## cadmium sulfide (No. 160)
r2SCAN results
volume: 25.4 Å³/atom
experiment: CdS (F-43m): volume = 24.81 Å³/atom (diffraction)

## Fe7InN2 (No. 225), +0.75% biaxial strain in the (001) plane
HISS results
calculated band gap: 0.00 eV

## Ge2Cd2STe3 (P4/mmm)
SevenNet-0 (machine-learned potential) results
volume: 26.5 Å³/atom

## Fe7Sn (No. 139), -2% uniaxial strain along [001]
PBEsol results
volume: 12.0 Å³/atom

## KBa2O6I (No. 148), +1.6% uniaxial strain along [11-20], other dimensions held
HSE06 results
calculated band gap: 4.74 eV

## Ta3W3Ti2 (No. 71)
PBEsol results
remark: without LO-TO splitting
highest zone-center phonon frequency: 247 cm-1

## Au2HgSiSeTe3 (No. 1)
PBEsol results
remark: doubtful: the gap is so narrow that the bands may be inverted
hole mass (harmonic mean over directions): 0.413 m_e

## cubic spinel zinc gallate, +1.6% uniaxial strain along [001]
GFN1-xTB (tight binding) results
energy relative to the unstrained cell: 0.566 meV/atom
uniaxial stress, positive in tension: 0.972 GPa

## C18H16O4S2 (P21/c)
HSE06+D3 results
calculated smallest direct gap: 3.546 eV

## Hf2MnCo3 (No. 166), -0.5% biaxial strain in the (0001) plane
LDA results
density of states within about 0.2 eV of the Fermi level: 1.112 states/eV per atom
spin polarisation near the Fermi level: 6.81 %
largest spin moment on one atom: 1.374 μB
magnetocrystalline anisotropy (positive for an easy axis): -0.185 meV/atom
magnetocrystalline anisotropy per volume (positive for an easy axis): -2.341 MJ/m³
orbital moment of the most magnetic element: -0.006 μB

## Pb2HfNbO6 (No. 123), P4/mmm order with 67% unlike pairs
r2SCAN results
density: 9.436 g/cm³
mean distance to the nearest neighbour: 2.202 Å

## Ti7Mo6 (No. 166), +0.75% biaxial strain in the (0001) plane
EAM (force field) results
volume: 18.0 Å³/atom

## Zr4Ir4FeCoNi2Al4 (No. 121), +4.5% biaxial strain in the (001) plane
PBEsol results
net magnetic moment: 0.09 μB/atom

## Li2BeSi (No. 216)
PET-OMAD-S (machine-learned potential) results
lowest optical phonon at the zone centre (negative if imaginary): 334.8 cm⁻¹

## C4H6S (No. 15)
HSE06+D3(BJ) results
remark: without LO-TO splitting
highest zone-center phonon frequency: 3168 cm-1

## ScHI2 (No. 160), +4.5% shear strain between [1-100] and [0001]
r2SCAN+D3(BJ) results
remark: doubtful
mean electron effective mass: 1.09 m_e

## MgCo2Pb (No. 123)
PBEsol results
lowest optical phonon at the zone centre (negative if imaginary): 116.5 cm⁻¹

## Sr2PbB3P3O15 (C2)
r2SCAN results
volume: 11.7 Å³/atom

## FeCo3Pd (No. 2)
PBEsol results
volume: 11.5 Å³/atom

## Mg2HgBN3 (No. 139)
PBEsol results
bulk modulus: 116 GPa

## La2Pd4Al3Si (No. 115), +0.8% biaxial strain in the (100) plane
HSE06 results
energy relative to the unstrained cell: 0.669 meV/atom
mean in-plane stress, positive in tension: 1.127 GPa

## HgZn3Se3Te (No. 160)
Stillinger-Weber (force field) results
bulk modulus: 66 GPa

## ZnCdHg4S2Se4 (No. 8), +4.5% biaxial strain in the (100) plane, other dimensions held
r2SCAN results
mean distance to the nearest neighbour: 2.587 Å
shortest distance from S to its first shell of neighbours: 2.393 Å
longest distance from S to its first shell of neighbours: 2.684 Å

## Ga4Al4AsPSb6 (No. 8), at 1.5 GPa
r2SCAN results
longest distance from Sb to its first shell of neighbours: 2.657 Å
change in volume: -2.428 %